DFT results

When orthorhombic BaTm2O4 (Cmcm, #63) is calculated with DFT-r2SCAN, the volume is 15.1 Å^3/atom.
When FeAl7W8O32 (Cm) is calculated with r2SCAN+U, the volume is 10.0 Å^3/atom.
We ran r2SCAN+rVV10 on tetragonal CuPS3 (P42/mnm, #136) and found that its volume is 20.4 Å^3/atom.
Experiment gives NbAs (I41md) a volume of 17.39 Å³/atom (diffraction). When tetragonal NbAs (I41md, #109) is calculated with DFT-PBEsol, the volume is 17.1 Å^3/atom.
We ran DFT-r2SCAN on trigonal Fe7Ni2 (P-3m1, #164) and found that its volume is 11.6 Å^3/atom.
When BiNiSe (P213) is calculated with r2SCAN+rVV10, the volume is 19.7 Å^3/atom.
Experiment gives Mo3Se4 (R-3) a volume of 21.06 Å³/atom (diffraction). We ran DFT-r2SCAN on Mo3Se4 (R-3) and found that its volume is 22.2 Å^3/atom.
When tetragonal Li7VAs4 (P42/nmc, #137) is calculated with DFT-r2SCAN, the volume is 17.8 Å^3/atom.